DFT results

Al2GaN3 (space group Cm), ordered, space group Cm, 44% unlike pairs by PET-OMAD-S (machine-learned potential) → energy relative to the Cm order with 39% unlike pairs -0.277 meV/atom
InCuO (space group P4222) by WC → calculated band gap 0.00 eV
SnSe2 (space group I-42d) by GGA-PBE → elastic constant C33 21.24 GPa, elastic constant C44 9.19 GPa, Poisson's ratio (Hill average) 0.247, longitudinal speed of sound in a polycrystal 2.021 km/s, transverse speed of sound in a polycrystal 1.172 km/s, elastic Debye temperature 118.8 K; vs observed: SnSe2 (1T, CdI2-type, P-3m1): Debye temperature = 180 K (powder, calorimetric, low-temperature heat capacity)
SnTiBa2O6 (space group Fm-3m), under biaxial strain of +2.4% in the (001) plane by PET-OMat-S (machine-learned potential) (remark: without LO-TO splitting) → top optical phonon 687 cm-1
AlBiO3 (space group R3m), under biaxial strain of +1.2% in the (0001) plane by revPBE → calculated smallest direct gap 3.217 eV
Hf5C5O2 (space group C2/m) by WC (remark: doubtful: it includes the strain energy of another functional's geometry) → energy of formation -1.38 eV/atom
4H-SiC, (0001) biaxial strain, ε∥ = +2.4%, ε⊥ = 0 by PET-OMat-S (machine-learned potential) → energy relative to the unstrained cell 20.69 meV/atom, mean in-plane stress, positive in tension 12.43 GPa
GaTe, atomically thin sheet by SevenNet-l3i5 (machine-learned potential) → mean in-plane Young's modulus of the sheet 39.67 N/m
SnAuMgAg (space group F-43m), under an applied pressure of 4.5 GPa by rev-vdW-DF2 → density of states within about 0.2 eV of the Fermi level 0.302 states/eV per atom, mean Fermi velocity 8.910 10⁵ m/s
Mg4Cd3S4Se3 (space group R3m), under biaxial strain of +1.2% in the (11-20) plane by GGA-PBEsol → volume 25.3 Å³/atom
MnCd4S5 (space group R3m), (0001) biaxial strain, ε∥ = -3%, ε⊥ = 0 by DFT-LDA → mean distance to the nearest neighbour 2.401 Å, shortest distance from S to its first shell of neighbours 2.289 Å
B4 MgSe by SevenNet-0 (machine-learned potential) (remark: without LO-TO splitting) → top optical phonon 281 cm-1
ScInZn2O5 (space group P63/mmc) by SevenNet-l3i5 (machine-learned potential) (remark: without LO-TO splitting) → top optical phonon 606 cm-1
RuTa2N3 (space group P-6) by PET-OMat-S (machine-learned potential) → lowest optical phonon at the zone centre (negative if imaginary) -127.7 cm⁻¹
Au2Mn (space group I4/mmm), under biaxial strain of +1.5% in the (001) plane by AM05 → net moment 1.32 μB/atom; vs observed: unstrained Au2Mn (tetragonal, I4/mmm): saturation moment per atom = 1.13 μB (in a saturating field, field-induced ferromagnetic state, fields up to 300 kOe, pulsed-field magnetization)
Si2GeO6 (space group C2) by PET-OMat-S (machine-learned potential) → volume 13.6 Å³/atom
ZnMg3O4 (space group R-3m) by SevenNet-l3i5+D3(BJ) (machine-learned potential) → volume 9.5 Å³/atom
InSbSeTe2, atomically thin sheet by HSE03 → calculated smallest direct gap 1.020 eV
Sn2Ag3Ni3 (space group Pm) by GGA-PBE → volume 16.6 Å³/atom
LiPS3 (space group C2/m), under uniaxial strain of +2% in the [010] direction by revPBE+D3 → calculated smallest direct gap 2.126 eV
Mg2RbAsSe (space group I-4m2), under biaxial strain of -1.5% in the (001) plane by HSE → calculated smallest direct gap 1.586 eV
AlGaLu2O6 (space group Cm) by LAK → mean electron mass 0.39 m_e
HfSi2C3 (space group P3m1) by SevenNet-l3i5 (machine-learned potential) → lowest optical phonon at the zone centre (negative if imaginary) 70.84 cm⁻¹
Zn6SeTe5 (space group P3m1), under uniaxial strain of -2% in the [1-100] direction by Stillinger-Weber (force field) → energy relative to the unstrained cell 2.273 meV/atom, uniaxial stress, positive in tension -1.367 GPa
Mn6ZrO8 (space group R-3m) by PBE+U → net moment 0.00 μB/atom
In2SeS (space group P-6m2) by SevenNet-0+D3(BJ) (machine-learned potential) → volume 28.0 Å³/atom
Al2Se2ClBr (space group Pmm2), under biaxial strain of +2.4% in the (001) plane by DFT-LDA → calculated band gap 1.37 eV
Nb2SrC2 (space group P2/m) by r²SCAN → shortest distance from Sr to its first shell of neighbours 2.902 Å, longest distance from Sr to its first shell of neighbours 3.728 Å
GeZnO2 (space group R-3m) by GGA-PBE → hole mass (harmonic mean over directions) 0.635 m_e
CrAgSe2 (space group R-3m) by PET-OMat-S (machine-learned potential) → volume 20.2 Å³/atom; vs observed: CrAgSe2 (R3m): volume = 20.66 Å³/atom (4 K, diffraction)
Al2NiCo (space group Cmcm), under biaxial strain of +2% in the (001) plane by GGA-PBE → volume 12.2 Å³/atom
Sn2Cu3Ag3 (space group Pm), under biaxial strain of -0.75% in the (001) plane by GGA-PBEsol → lattice constant a 4.803 Å, lattice constant b 4.406 Å, lattice constant c 6.075 Å, density 9.710 g/cm³, mean distance to the nearest neighbour 2.676 Å, shortest distance from Sn to its first shell of neighbours 2.671 Å